cubic Laves phase GdAl$_2$ by PBEsol -> calculated band gap 0.0 eV
SnSe2 (I-42d) by r2SCAN -> volume 32 Å³/atom; vs experiment: SnSe2 (P-3m1): volume 25.64 Å³/atom (diffraction)
wurtzite zinc sulfide (P6$_3$mc, hexagonal) by PBEsol -> mean electron effective mass 0.17 m_e; vs experiment: electron mass 0.28 m_e (experimental value quoted from Madelung's 1992 compilation)
monoclinic TiSnSe$_2$S$_2$ (P2/m, monoclinic), 2 + 2 superlattice by r2SCAN+D3(BJ) -> formation energy -0.9 eV/atom
orthorhombic Mn$_3$Fe$_3$Co$_2$ (Pmm2, orthorhombic), 1 + 1 superlattice by PET-OMat-S (machine-learned potential) -> volume 10 Å³/atom
tetragonal NiPtAuZn (P4/mmm, tetragonal), 2 + 2 superlattice by AM05 -> calculated band gap 0.0 eV
hexagonal ordered TiSe$_{0.5}$S$_{0.5}$ (P$\bar{6}$m2, hexagonal), 4 + 4 superlattice by PBEsol -> volume 15 Å³/atom
NaCuMnTe2 (P3m1) by vdW-DF-C09 -> net magnetic moment 1.0 μB/atom